Computed values

| crystal | symmetry | system | experiment | method | remark | volume [Å³ per atom] |
|---|---|---|---|---|---|---|
| rhombohedral LaScS2 | #166 | - | - | DFT-r2SCAN | - | 21 |
| rock-salt TiN | Fm-3m | - | volume = 9.49 Å³/atom (diffraction) | DFT-PBEsol | - | 9 |
| rhombohedral Na2SnTeO6 | #146 | +1% uniaxial strain along [0001] | unstrained Na2SnTeO6 (P21/c): volume = 11.35 Å³/atom (diffraction) | DFT-PBEsol | - | 13 |
| monoclinic SnGeSi | #12 | - | - | DFT-HSE06 | - | 25 |
| Ba2SrCu3O6 | C2/m | - | - | PET-OMAD-S (machine-learned potential) | - | 14 |
| trigonal GaSbNP | #156 | - | - | PET-OMAD-S (machine-learned potential) | - | 18 |
| monoclinic As2Se3 | P21/c | -3% uniaxial strain along [001] | unstrained As2Se3 (P21/c): volume = 25.93 Å³/atom (diffraction) | rVV10 | - | 27 |
| tetragonal GeTe | #87 | - | GeTe (Fm-3m): volume = 27.27 Å³/atom (diffraction) | r²SCAN+rVV10 | - | 34 |
| pyrite-type GeO2 | - | - | GeO2 (P42/mnm): volume = 9.26 Å³/atom (diffraction) | r²SCAN+D3(BJ)-ATM | - | 9 |
| tetragonal SnSi5 | #119 | at 3 GPa | - | GFN1-xTB (tight binding) | - | 23 |
| tetragonal BaFe2Sb2 | #139 | - | - | DFT-PBEsol | not the ground state | 23 |
| rhombohedral Sc2In2S | #166 | -1.5% uniaxial strain along [11-20] | - | DFT-PBEsol | - | 22 |
| hexagonal BaCaCO3F2 | #194 | - | - | r²SCAN+D4 | - | 13 |
| orthorhombic La3SbAs2 | #71 | - | - | HISS | - | 31 |
| tetragonal TaPd | #129 | - | - | DFT-HSE06 | - | 16 |
| MoVP | P-62m | - | - | MACE-MPA-0 (machine-learned potential) | - | 13 |
| cubic CaSe | #216 | - | - | DFT-r2SCAN | - | 35 |
| cubic Ca3SbCl3 | #221 | - | - | MACE-MPA-0 (machine-learned potential) | - | 31 |
| tetragonal ZnO | #87 | - | ZnO (P63mc): volume = 11.90 Å³/atom (293 K, diffraction) | mBEEF | - | 14 |
| SrC2-I | - | -1.2% biaxial strain in the (110) plane | unstrained SrC2 (I4/mmm): volume = 19.09 Å³/atom (diffraction) | SevenNet-l3i5 (machine-learned potential) | - | 19 |
| cubic Ca3SiO5 | #215 | - | Ca3SiO5 (Cm): volume = 13.36 Å³/atom (diffraction) | MACE-MPA-0 (machine-learned potential) | - | 14 |
| rhombohedral AuSbSe2 | #166 | - | - | DFT-PBEsol | - | 22 |
| Zn3BiI3 | Pm | - | - | DFT-PBEsol | - | 35 |
| trigonal AgCuF6 | #149 | - | - | DFT-r2SCAN | - | 12 |
| In3Al3P2Sb4 | P3m1 | at 1.5 GPa | - | DFT-HSE06 | - | 28 |
| rhombohedral RbCd4P2As | #166 | - | - | rev-vdW-DF2 | - | 27 |
| trigonal In2Al2AsBi3 | #156 | - | - | PET-MAD-S 1.6+D3(BJ) (machine-learned potential) | - | 32 |
| orthorhombic Cu2MnZrSe4 | #42 | - | - | DFT-HSE06 | - | 24 |
| orthorhombic Fe2SnGe | #71 | - | - | DFT-r2SCAN | - | 13 |
| gamma′-Ni3Al | - | +1.2% biaxial strain in the (110) plane | - | SOGGA | - | 11 |
| rhombohedral LaTlSTe | #160 | - | - | MS0 | - | 34 |
| L21 MnRh2Si | - | - | - | DFT-r2SCAN | - | 13 |